Calculated properties

According to r2SCAN+U, a randomly mixed alloy of LaY$_{0.625}$Ti$_{0.375}$O$_{3}$ [Pnma] has a formation energy of -3.72 eV per atom. At the r2SCAN+rVV10 level, Y$_{3}$SeBr$_{4}$Cl$_{3}$ [P3m1] shows a formation energy of -2.31 eV per atom. At the r²SCAN level, beta-zinc molybdate shows a formation energy of -1.98 eV per atom. In experiments on ZnMoO4 (P-1), the formation enthalpy is -1139.7 kJ/mol. According to r²SCAN, a randomly mixed alloy of Ga$_{0.75}$Co$_{0.25}$Pt$_{3}$ [Pm$\bar{3}$m] has a formation energy of -0.36 eV per atom. At the r²SCAN level, Ba$_{3}$SrNb$_{2}$O$_{9}$ [P6$_{3}$/m] shows a formation energy of -3.19 eV per atom. According to r²SCAN, a randomly mixed alloy of MgCr$_{0.25}$Mo$_{0.75}$O$_{4}$ [C2/m] has a formation energy of -2.43 eV per atom. According to r²SCAN, a random alloy of Hf0.233Ti0.767N [Fm-3m] has a formation energy of -1.91 eV per atom. At the r²SCAN level, a randomly mixed alloy of As$_{0.367}$Ga$_{0.633}$P [F$\bar{4}$3m] (remark: The cell didn't keep the structure that is given, since its atoms moved up to 0.9 Å from their sites and it was strained by 7%, so its values are those of a distorted form) shows a formation energy of -0.12 eV per atom. According to r²SCAN, weberite-type La$_{3}$TaO$_{7}$ has a formation energy of -3.65 eV per atom. At the r²SCAN level, a randomly mixed alloy of Rh$_{0.508}$Co$_{0.492}$ [Fm$\bar{3}$m] shows a formation energy of 0.04 eV per atom. At the r²SCAN level, LaPd$_{2}$Ge$_{2}$ [I4/mmm] shows a formation energy of -0.89 eV per atom. At the r²SCAN level, a random alloy of AlP0.892As0.108 [F-43m] shows a formation energy of -0.73 eV per atom. According to r2SCAN+rVV10, stannite Cu$_{2}$HgSiTe$_{4}$ [I$\bar{4}$2m] has a formation energy of -0.13 eV per atom. According to r²SCAN, aluminum tetraoxycarbide (Al$_{4}$CO$_{4}$) [Cmc2$_{1}$] has a formation energy of -2.51 eV per atom. Experimentally, it has a formation enthalpy of -2303 kJ/mol (powder, 298.15 K, vapour pressure measurements). According to r²SCAN, Cu$_{2}$ZnO$_{4}$ [Fd$\bar{3}$m] has a formation energy of -0.93 eV per atom. At the r²SCAN level, a randomly mixed alloy of Cd$_{0.25}$Zn$_{0.75}$TiO$_{3}$ [R$\bar{3}$] shows a formation energy of -2.62 eV per atom. At the r2SCAN+rVV10 level, Y$_{3}$RuI$_{3}$ [P2$_{1}$/m] shows a formation energy of -1.14 eV per atom. At the r²SCAN level, monoclinic barium iridate [C2/m] shows a formation energy of -1.81 eV per atom. According to r2SCAN+rVV10, yttrium nitrate (Y(NO$_{3}$)$_{3}$) [P2$_{1}$/c] has a formation energy of -1.08 eV per atom. At the r²SCAN level, SrBi2Ta2O9 [Aea2] shows a formation energy of -2.60 eV per atom. At the r²SCAN level, 4H-aluminum nitride shows a formation energy of -1.62 eV per atom. Experiment gives AlN (hexagonal, P63mc) a formation enthalpy of -318 kJ/mol (298.15 K). At the r²SCAN level, a randomly mixed alloy of Mg$_{0.762}$Y$_{0.238}$NiSb [F$\bar{4}$3m] shows a formation energy of -0.54 eV per atom. At the r²SCAN level, a randomly mixed alloy of BaCr$_{0.5}$Ru$_{1.5}$As$_{2}$ [I4/mmm] shows a formation energy of -0.76 eV per atom. At the r²SCAN level, a randomly mixed alloy of Fe$_{1.5}$Ni$_{1.5}$P [I$\bar{4}$] shows a formation energy of -0.33 eV per atom. At the r2SCAN+U level, a randomly mixed alloy of GdGa$_{0.875}$V$_{0.125}$O$_{3}$ [Pnma] shows a formation energy of -3.05 eV per atom. According to r2SCAN+rVV10, a randomly mixed alloy of AgAlS$_{1.25}$Te$_{0.75}$ [I$\bar{4}$2d] has a formation energy of -0.67 eV per atom. According to r2SCAN+rVV10, Ag$_{2}$MgGeSe$_{4}$ [I$\bar{4}$] has a formation energy of -0.52 eV per atom. At the r2SCAN+U level, MgNiO$_{2}$ [I4$_{1}$/amd] shows a formation energy of -2.15 eV per atom. At the r2SCAN+rVV10 level, a randomly mixed alloy of Ba$_{0.743}$Sn$_{0.257}$Te [Fm$\bar{3}$m] shows a formation energy of -1.60 eV per atom. At the r2SCAN+rVV10 level, C4H8CaO10P2 [P2/c] shows a formation energy of -1.41 eV per atom. According to r2SCAN+rVV10, PaOBr [C2/m] has a formation energy of -2.66 eV per atom. At the r2SCAN+rVV10 level, Cu$_{2}$Sb$_{2}$Se$_{5}$ [C2/m] shows a formation energy of -0.17 eV per atom.